Calculated properties

Q: What does r²SCAN+SOC give for NbWAl (Cmcm, no. 63)?
A: The density of states N(E) averaged over approximately E_F ± 0.2 eV is 0.357 states/eV per atom.

Q: What does PBEsol give for Mg2AsSbO6 (R-3, no. 148)?
A: The elastic constant C13 is 80.60 GPa, the elastic constant C33 is 187.3 GPa, the elastic constant C44 is 64.27 GPa, the Voigt-Reuss-Hill Poisson ratio ν_VRH is 0.270, the aggregate compressional wave velocity V_P is 7.037 km s⁻¹ and the polycrystalline shear wave velocity is 3.948 km s⁻¹.

Q: What does OFR2 give for BaCaIn2Al2Te8 (P422) (-2% biaxial strain in the (001) plane)?
A: The calculated VBM–CBM gap is 0.73 eV.

Q: What does MACE-MPA-0 (machine-learned potential) give for RuAgO4 (I-4, no. 82)?
A: The lowest optical phonon frequency at Γ (imaginary shown as negative) is 57.26 1/cm.

Q: What does PBEsol give for Cs4Br3I (Cmmm, no. 65)?
A: The ΔH_f is -1.85 eV per atom.

Task: estimate the HSE12 result for Au5Ge (P-1, no. 2).
Answer: calculated VBM–CBM gap 0.00 eV

Q: What does PBEsol give for ZrV2C2 (R-3m) (remark: without LO-TO splitting)?
A: The highest Γ-point phonon frequency is 613 1/cm.

Q: What does evGW0@r²SCAN give for MgZn2In2Se6 (P1, no. 1)?
A: The calculated VBM–CBM gap is 2.26 eV.

Q: What does LDA give for Ga2TaAsO8 (Cmmm, no. 65) (-2.4% biaxial strain in the (010) plane)?
A: The total energy per atom referenced to zero strain is 25.17 meV/atom and the average in-plane stress (tensile positive) is -16.96 GPa.

Task: estimate the PBEsol result for CoPt8 (I4/mmm, no. 139) (+0.75% biaxial strain in the (001) plane) (remark: without LO-TO splitting).
Answer: highest Γ-point phonon frequency 182 1/cm

Q: What does PBEsol give for B3PAsSb (P3m1, no. 156)?
A: The ΔH_f is 0.08 eV per atom.

Q: What does PET-OMAD-S (machine-learned potential) give for HfWN2 (P-6m2, no. 187)?
A: The elastic constant C44 is 56.99 GPa, the Voigt-Reuss-Hill Poisson ratio ν_VRH is 0.362, the aggregate compressional wave velocity V_P is 5.231 km s⁻¹, the polycrystalline shear wave velocity is 2.434 km s⁻¹ and the θ_D from the mean sound velocity is 353.0 K.

Q: What does PBEsol give for Ca4Zn4S5Se3 (P3m1, no. 156) (remark: doubtful)?
A: The mean high-frequency relative permittivity is 5.271 and the mean long-wavelength refractive index is 2.296.

Task: estimate the HSE06+D3 result for N2O (Pnma, no. 62) (at 4 GPa).
Answer: calculated VBM–CBM gap 7.35 eV

Task: estimate the PET-MAD-S 1.6 (machine-learned potential) result for Ca2FeCo3Si2P2 (C2, no. 5).
Answer: lowest optical phonon frequency at Γ (imaginary shown as negative) 164.1 1/cm

Task: estimate the PBEsol result for Li3BiSe4 (Cmmm, no. 65).
Answer: density of states N(E) averaged over approximately E_F ± 0.2 eV 0.239 states/eV per atom, VRH shear modulus G 21.17 GPa, Hill-averaged Young's modulus 55.34 GPa, Voigt-Reuss-Hill Poisson ratio ν_VRH 0.307, aggregate compressional wave velocity V_P 3.697 km s⁻¹ and polycrystalline shear wave velocity 1.951 km s⁻¹

Q: What does optB88-vdW give for Ti2TaIn (P4/mmm)?
A: The calculated VBM–CBM gap is 0.00 eV.

Task: estimate the evGW0@r²SCAN result for YPdP (F-43m, no. 216).
Answer: calculated VBM–CBM gap 0.97 eV

Q: What does MVS give for Sr2PbO4 (I4/mmm, no. 139)?
A: The m_e* is 0.41 m_e.

Q: What does PBEsol give for Lu2CN2O2 (P63/mmc, no. 194)?
A: The ΔH_f is -2.19 eV per atom.

In the lab, unstrained Fe0.5Ni0.5 (alloy, Fm-3m) shows a saturation moment per atom of 1.65 μB (magnetisation).
Task: estimate the TPSS result for tetrataenite (NiFe) (+3% uniaxial strain along [100], other dimensions held).
Answer: net spin moment 1.65 μ_B/atom

Q: What does PBEsol give for BaTaNbO6 (Cm, no. 8)?
A: The VRH shear modulus G is 42.34 GPa, the Hill-averaged Young's modulus is 109.9 GPa, the Voigt-Reuss-Hill Poisson ratio ν_VRH is 0.298, the aggregate compressional wave velocity V_P is 4.931 km s⁻¹ and the polycrystalline shear wave velocity is 2.647 km s⁻¹.

Task: estimate the PBEsol result for TiTaNbC3 (P4mm).
Answer: calculated VBM–CBM gap 0.00 eV

Task: estimate the r2SCAN result for Cu2HgGeS2Te2 (C2, no. 5).
Answer: V/N 24.0 Å³/atom